DFT results

Task: estimate the DFT-LDA result for Y2SeO6 (I-42m) (-3% biaxial strain in the (110) plane).
Answer: CBM effective mass 0.68 m0

Task: estimate the r²SCAN result for Ga10Cu2MoW3 (P4/mmm) (constrained to the W3MoCu2Al10 lattice).
Answer: average DOS within approximately ±0.4 eV of the Fermi level 0.180 states/eV per atom

Task: estimate the r²SCAN result for half-Heusler InLiGe (F-43m).
Answer: average DOS within approximately ±0.2 eV of the Fermi level 0.009 states/eV per atom, Voigt–Reuss–Hill shear modulus 41.56 GPa, Hill-averaged Young's modulus 98.00 GPa, single-crystal elastic constant C11 99.21 GPa, single-crystal elastic constant C12 26.71 GPa and single-crystal elastic constant C44 45.53 GPa

Q: What does PBEsol0 give for eriochalcite (H4CuO2Cl2)?
A: The calculated energy band gap is 4.00 eV.

Task: estimate the r²SCAN result for In6S7 (P21/m) (ε_biax = -2.25% in the (010) plane).
Answer: volume 22.7 Å³/atom
Experimentally, unstrained In6S7 (P21/m) has a volume of 22.86 Å³/atom (diffraction).

Task: estimate the HISS result for NbS2 (R-3m) (-1% strain applied along the [11-20] axis).
Answer: average DOS within approximately ±0.2 eV of the Fermi level 0.490 states/eV per atom and mean Fermi speed 5.421 10⁵ m/s

Task: estimate the vdW-DF2 result for RhCo2W (I4/mmm) (under 5 GPa).
Answer: average DOS within approximately ±0.4 eV of the Fermi level 1.407 states/eV per atom and maximum atom-resolved spin moment 0.661 μ_B

Task: estimate the r2SCAN+rVV10 result for PdS6Br2 (P-1) (-0.5% strain applied along the [001] axis).
Answer: direction-averaged hole mass mh (harmonic mean) 1.278 m0, energy difference ΔE with respect to the unstrained lattice 0.044 meV per atom and σ (uniaxial, tension positive) -0.096 GPa

Task: estimate the OFR2 result for PtRh3Y4 (P4/mmm) (remark: doubtful: it includes the strain energy of another functional's geometry).
Answer: E_form -0.91 eV/atom

Q: What does revM11 give for rock-salt CdS (Fm-3m) (ε_biax = +2.4% in the (111) plane)?
A: The calculated minimum direct band gap is 7.273 eV.
In the lab, unstrained CdS (greenockite, P63mc) shows a band gap of 2.4 eV.

Task: estimate the rVV10 result for octafluoronaphthalene (C10F8) (under 0.5 GPa) (remark: without LO-TO splitting).
Answer: maximum zone-center phonon frequency (no LO-TO splitting) 1631 cm⁻¹

Task: estimate the PET-MAD-S 1.6 (machine-learned potential) result for ZrPdSi (Pnma) (+4.5% biaxial strain in the (001) plane, other dimensions held).
Answer: energy difference ΔE with respect to the unstrained lattice 67.54 meV per atom and average in-plane stress (tensile positive) 13.57 GPa

Q: What does GGA-PBEsol give for GaAsAl4N2P4 (Cm)?
A: The CBM effective mass is 0.39 m0.

Task: estimate the HSE12+SOC result for Ga3Pd4MgCa2 (P-4m2).
Answer: average DOS within approximately ±0.2 eV of the Fermi level 0.319 states/eV per atom

Task: estimate the SevenNet-l3i5 (machine-learned potential) result for Sr2InBiO2Te3 (Cm).
Answer: E_form -1.40 eV/atom

Q: What does GLLB-SC give for IrTe6Br3 (R-3c)?
A: The calculated energy band gap is 1.69 eV.

Task: estimate the GGA-PBEsol result for pyrite-type SnO2.
Answer: calculated energy band gap 0.83 eV
Experimentally, SnO2 (rutile, P42/mnm) has a band gap of 3.6 eV (single crystal).

Task: estimate the PET-MAD-S 1.6+D3(BJ) (machine-learned potential) result for Ag2KCs3As2 (Pm).
Answer: E_form -0.47 eV/atom

Task: estimate the HSE12s result for SnCd2Pb2Se5 (P-1) (under 2 GPa).
Answer: calculated minimum direct band gap 1.376 eV

Q: What does HSE give for VMoCr2N4 (P-6m2) (P-6m2 atomic arrangement with 9% mixed pairs)?
A: The average DOS within approximately ±0.4 eV of the Fermi level is 0.372 states/eV per atom.

Q: What does r2SCANh give for wurtzite ZnSe (+3% strain applied along the [11-20] axis)?
A: The calculated minimum direct band gap is 2.336 eV.
Experimentally, unstrained ZnSe (wurtzite, P63mc) has a band gap of 2.8 eV (300 K, direct).

Q: What does GGA-PBEsol give for Hf3RuRh2 (P4/mmm) (at 4 GPa)?
A: The average DOS within approximately ±0.2 eV of the Fermi level is 0.740 states/eV per atom.

Task: estimate the GW (G0W0 from r2SCAN) result for NbTaK2O6 (Fm-3m).
Answer: calculated minimum direct band gap 2.989 eV

Task: estimate the GGA-PBEsol result for FeMnCsO6 (P312).
Answer: magnetic moment 0.39 μB per atom

Task: estimate the SCAN result for TaRbBr6 (R-3m).
Answer: calculated minimum direct band gap 2.441 eV

Task: estimate the HISS result for AgPd3Fe (Cmcm) (remark: doubtful: it relaxed to a cell whose proportions differ from the given one's by over 8%).
Answer: volume 15.5 Å³/atom

Task: estimate the r²SCAN result for InHf3 (P63/mmc).
Answer: E_form -0.16 eV/atom

Task: estimate the PBEsol+DMFT result for MgNi7 (Fm-3m) (ε_biax = +0.5% in the (001) plane).
Answer: long-time d-shell moment in the paramagnet (maximum over sites) 0.266 μ_B, largest instantaneous d-electron local moment 1.029 μ_B and effective mass enhancement 2.150

Task: estimate the HSE result for Np2Te5 (P42/nmc).
Answer: average DOS within approximately ±0.4 eV of the Fermi level 0.534 states/eV per atom and spin polarization around the Fermi energy 46.92 %

Q: What does r²SCAN give for NiV2TiSi2 (R-3m) (remark: doubtful: the average over energy may be far from the value at the Fermi level itself, and can even change the other way)?
A: The average DOS within approximately ±0.2 eV of the Fermi level is 0.812 states/eV per atom.

Q: What does WC give for Rb2MgCdF6 (Fm-3m) (remark: doubtful: it includes the strain energy of another functional's geometry)?
A: The E_form is -2.84 eV/atom.

Task: estimate the r²SCAN result for thiourea (CH4N2S) (Pnma) (-1.2% uniaxial strain along [001]).
Answer: CBM effective mass 1.43 m0